Computed values

crystal; symmetry; system; experiment; theory; remark; theoretical bandgap [eV]
CeRh₃B; Pm-3m; -; band gap = 0 eV (a metal, no gap); DFT-HSE06; -; 0.00
Y₂ScHf₃Ir₆; Immm; -; -; r2SCAN+SOC; -; 0.00
Au₅Zn₂; C2/c; (001) face, 3.7 Å thick; -; HSE12; -; 0.00
Pd₄Ag; Immm; -; -; rev-vdW-DF2; -; 0.00
Ba₄LaO₅; I4; -; -; DFT-r2SCAN; -; 0.00
Cu₂Fe₂Co₂SnGe₃; Pmm2; -; -; AM05; -; 0.00
Pt3Ag2; P-3m1; (10-11) surface, 9.4 Å film; -; SOGGA; -; 0.00
Cu₃SbTe₄; Pmn2₁; (010) face, 14.6 Å thick; -; DFT (LDA); -; 0.00
BaMnAs₂O₈; C2/m; -; -; DFT-HSE06; not the ground state; 3.07
Hf₂CoAu; P2₁/m; (010) face, 8.3 Å thick; -; DFT-r2SCAN; -; 0.00
Ni₃InAl₂; P4/mmm; (110) face, 4.1 Å thick; -; DFT-HSE06; -; 0.00
Ta₃NbRu₂; Amm2; -; -; DFT-PBEsol; -; 0.00
Fe₈Al₂Si; C2/m; -; -; DFT-HSE06; -; 0.00
ScGe; -; slab model of the (001) surface, t ≈ 10 Å, outermost Sc atoms replaced with Lu; -; DFT-HSE06; -; 0.00
marcasite-type PtBi₂; -; -; PtBi2 (Pa-3): band gap = 0 eV (a metal, no gap); v2-sregTM; -; 0.00
Hf₃ZrMo₂Si₄; Amm2; -; -; r2SCAN+SOC; -; 0.00
Hf₂TaNbN₂; P4mm; -; -; DFT-HSE06; -; 0.00
URuB₄; Cmmm; (010) face, 9.3 Å thick; -; HISS; -; 0.00
TiRhAs; F-43m; -; -; DFT (LDA); -; 0.79
Hf₂TiN₂; C2/m; -; -; DFT-r2SCAN; -; 0.00
V3B3C; Cmcm; (001) surface, 5.9 Å film; -; DFT-HSE06; -; 0.00
BaNiSb; P2₁3; -; -; DFT-HSE06; -; 0.00
forsterite (Mg₂SiO₄); -; -; band gap = 8.7 eV (forsterite, 300 K, normal-incidence specular reflectance); PBE0; -; 7.46
MgInBr₃; Pnma; -; -; HSEsol; -; 2.74
Hf2ZrIn3; -; (010) film, about 13 Å thick ({110} on the underlying tetragonal axes); -; HSEsol+SOC; -; 0.00
TaPt; P4/mmm; (110) face, 17.8 Å thick; bulk TaPt (phase not stated): band gap = 0 eV (a metal, no gap); BEEF-vdW; -; 0.00
Hf₆Sn₂Ge; P-62m; (10-10) face, 13.1 Å thick; -; DFT-HSE06; -; 0.00
KICl₂; C2/c; -; -; DFT-HSE06; -; 3.37
Al₅As₂Sb₃; Cm; -; -; DFT-HSE06; -; 1.61
NiSe₂; P-3m1; -; -; HSE06+D3(BJ); -; 0.00
beta-NiMn; -; -; NiMn (L1_0, P4/mmm): band gap = 0 eV (a metal, no gap); DFT-PBEsol; -; 0.00
Bi₂Sb₂STe₅; P2/m; atomically thin sheet, 2-layer; -; TASK; -; 1.00